DFT results

formula & space group & case & expt. & theory & remark & result \\
\hline
C$_2$HgN$_2$Te$_2$ & P2$_1$/c & - & - & HSE06+D3 & - & average distance from the Te site to its first coordination shell 2.065 Å \\
MgHg3SeTe3 & R3m & -0.8% biaxial strain in the (0001) plane & - & PET-OMat-S (machine-learned potential) & - & lowest optical phonon frequency at Γ (imaginary shown as negative) 17.96 cm^-1 \\
Y$_3$Cd$_2$Ag & P4/mmm & - & - & PET-MAD-S 1.6 (machine-learned potential) & without LO-TO splitting & highest Γ-point phonon frequency 153 cm^-1 \\
Ta3NbAsBi3 & Cm & - & - & PET-OMAD-S (machine-learned potential) & - & VRH shear modulus G 55.09 GPa; E$_{VRH}$ 144.5 GPa; Poisson's ratio (Voigt–Reuss–Hill average) 0.312; v$_L$ (polycrystal) 3.908 km/s; transverse elastic wave velocity in the polycrystal 2.044 km/s; Debye temperature from elastic constants 246.5 K \\
Rb$_2$ZnF$_6$ & Fm$\bar{3}$m & in the unit cell of Rb$_2$HgF$_6$ & - & MS-PBEl & doubtful: a missing or small moment may come from starting with too little spin, or none & electronic density of states near the Fermi level (within about 0.2 eV) 1.183 states/eV per atom \\
La$_2$RuAgC & P4/mmm & - & - & LAK & - & electronic density of states near the Fermi level (within about 0.2 eV) 0.508 states/eV per atom \\
ZrTiAs & I4/mmm & - & - & LDA & - & calculated band-gap energy 0.00 eV \\
Ta2W2Al & I4/mmm & - & - & LDA (VWN) & - & electronic density of states near the Fermi level (within about 0.2 eV) 0.784 states/eV per atom \\
Hf$_3$Zr$_2$TiAu$_3$Cu$_3$ & Cmm2 & - & - & HSE06 & - & electronic density of states near the Fermi level (within about 0.4 eV) 0.427 states/eV per atom; ΔE$_{mix}$ vs. P4mm HfTiAuCu and P4mm HfZrAuCu 8.860 meV/atom \\
BaAgSi & P6$_3$/mmc & in the unit cell of BaCuSi & - & BLYP & - & electronic density of states near the Fermi level (within about 0.2 eV) 0.650 states/eV per atom \\
TaV$_2$SiC$_4$ & P3m1 & ε$_{biax}$ = +2% in the (10$\bar{1}$0) plane & - & optB88-vdW & - & V/N 12.2 A^3/atom \\
RuGa$_2$ & Fddd & - & - & r²SCAN-L & - & V/N 14.2 A^3/atom \\
Cd$_4$SnSe$_2$Te$_3$ & R3m & - & - & PET-OMAD-S (machine-learned potential) & - & VRH shear modulus G 22.68 GPa; E$_{VRH}$ 59.85 GPa; elastic stiffness c11 84.93 GPa; elastic stiffness c12 37.44 GPa; elastic stiffness c13 43.71 GPa; elastic stiffness c33 77.07 GPa \\
Y$_2$VAu$_3$ & R$\bar{3}$m & - & - & PBEsol+DMFT & - & largest persistent d-electron local moment in the paramagnet 3.063 μ_B; max. instantaneous d moment 3.321 μ_B \\
CaInSeS & R3m & on the lattice of CaYSeS & - & r²SCAN & without LO-TO splitting & highest Γ-point phonon frequency 241 cm^-1 \\
Bi$_4$Se$_3$O$_4$ & Amm2 & ε$_{biax}$ = -2.4% in the (010) plane & - & r²SCAN & - & V/N 19.3 A^3/atom \\
KPrS2 & R-3m & - & volume 27.77 Å³/atom (302 K, diffraction) & PET-OMat-S (machine-learned potential) & - & V/N 28.7 A^3/atom \\
Al6PAs5 & C222 & -0.75% biaxial strain in the (001) plane & - & r²SCAN & - & V/N 22.3 A^3/atom \\
InSn & P4/mmm & - & - & PBEsol & - & electronic density of states near the Fermi level (within about 0.2 eV) 0.503 states/eV per atom; elastic stiffness c11 80.46 GPa; elastic stiffness c12 27.50 GPa; elastic stiffness c13 44.21 GPa; elastic stiffness c33 55.01 GPa; elastic stiffness c44 6.73 GPa \\
Pt2Mo-type MoNi$_2$ & - & - & - & vdW-DF-cx & - & formation energy from the elements -0.12 eV atom⁻¹ \\
Na2AgPO4 & I-42m & - & - & v2-sregTM & - & calculated E$_g$^dir 2.630 eV \\
Re3MoSe2Te6 & P3m1 & - & - & HSE06 & - & electronic density of states near the Fermi level (within about 0.4 eV) 0.286 states/eV per atom; spin polarisation of the electronic states near the Fermi level 65.54 %; maximum site-projected spin moment 0.995 μ_B \\
ZrPt2Zn & P4/mmm & - & - & SevenNet-0 (machine-learned potential) & without LO-TO splitting & highest Γ-point phonon frequency 173 cm^-1 \\
rhombohedral Al$_4$C$_3$ & - & +5.4% [0001]/[11$\bar{2}$0] shear strain & Al4C3 (R-3m): highest zone-centre phonon 864 cm⁻¹ (the highest of six Raman-active modes, at room temperature, by Raman spectroscopy, on a powder) & PBEsol & without LO-TO splitting & highest Γ-point phonon frequency 855 cm^-1 \\